Crystal	Symmetry	Functional	Result	experimental value
K2HfI6	C2/m, #12	r2SCAN+rVV10	magnetic moment per atom 0.00 μB per atom	-
Bi2O2Se	I4/mmm, #139	HSE06+D3	heat of formation -1.01 eV atom⁻¹	formation enthalpy -437.7 kJ/mol (298 K, temperature dependence of measured decomposition pressure)
KNd2CuSe4	Cmcm, #63	GGA-PBE	theoretical density 5.25 g cm⁻³; signed distance to the hull of all other phases (positive above) -14 meV atom⁻¹	-
Ag2PdCl5	P-1	r2SCAN meta-GGA	average volume per atom 24.6 A^3/atom	-
wurtz-stannite Cu2CdSiS4	-	r2SCAN meta-GGA	G 31 GPa; Young's modulus E 82 GPa	-
1T-Lu2CCl2	-	HSE06 hybrid DFT	calculated bandgap energy 1.65 eV	-
CsTl2GaF6	P-1, #2	HSE06 hybrid DFT	calculated lowest direct bandgap 5.47 eV; theoretical density 6.20 g cm⁻³; signed distance to the hull of all other phases (positive above) 6 meV atom⁻¹	-
KBeVO4	P-3m1, #164	r2SCAN+rVV10	heat of formation -2.65 eV atom⁻¹	-